Within DFT (PBEsol), LaSc2O4 (Cmcm) is found to have an elastic Debye temperature of 568.1 K.
CdFeC2O6 (R-3) (spins alternating (10-11) planes) was studied in hybrid DFT (HSE06), where its calculated band gap equals 3.4 eV.
Ba4O12Ru3Ti (R-3m) was studied in DFT (LDA), where its magnetic moment equals 0.1 μB per atom.
Within r²SCAN+rVV10, Hf6Pb2Rh (P-62m) (remark: doubtful: it includes the strain energy of another functional's geometry) is found to have a formation energy of -0.3 eV per atom.
Within mTASK, F6MgZn2 (P-31m) is found to have an electron effective mass of 0.58 electron masses.
Within optB86b-vdW, AlPd3 (Fm-3m) is found to have a formation energy of -0.6 eV per atom.
Within hybrid DFT (HSE06), FeRh2Se4 (P-1) (remark: doubtful: the cell isn't fully relaxed) is found to have a formation energy of -0.6 eV per atom.
In experiments on C4H6O2S2 (P-1), a = 5.291, b = 5.784, c = 10.625 Å (single crystal, 153 K, single-crystal X-ray diffraction, on the paper's own axes). Within HSE06+D3, C4H6O2S2 (P-1) is found to have a lattice constant a of 5.282 Å, a lattice constant b of 5.730 Å, a lattice constant c of 10.65 Å, a density of 1.642 g/cm³, a mean distance to the nearest neighbour of 1.202 Å and a shortest distance from O to its first shell of neighbours of 1.010 Å.
Within DFT (PBEsol), OPt2Zr2 (P4/mmm) is found to have a density of states within about 0.2 eV of the Fermi level of 0.686 states/eV per atom, a shear modulus (Hill average) of 57.31 GPa, a Young's modulus (Hill average) of 156.9 GPa, an elastic constant C11 of 331.7 GPa, an elastic constant C12 of 139.2 GPa and an elastic constant C13 of 132.5 GPa.
Within hybrid DFT (HSE06), Hf2RhV3 (R-3m) is found to have an elastic constant C33 of 313.2 GPa, an elastic constant C44 of 95.78 GPa, a Poisson's ratio (Hill average) of 0.312, a longitudinal speed of sound in a polycrystal of 5.328 km/s, a transverse speed of sound in a polycrystal of 2.785 km/s and an elastic Debye temperature of 367.9 K.
Within MACE-MPA-0 (machine-learned potential), Cr2GeN (P63/mmc) (remark: without LO-TO splitting) is found to have a highest zone-center phonon of 398 cm⁻¹.
CdInAlSe4 (I-4) was studied in hybrid DFT (HSE06), where its density equals 4.800 g/cm³, its mean distance to the nearest neighbour equals 2.464 Å, its lattice constant a equals 6.004 Å, its lattice constant c equals 10.94 Å and its mean distance from the Cd site to its 4 nearest neighbours equals 2.666 Å.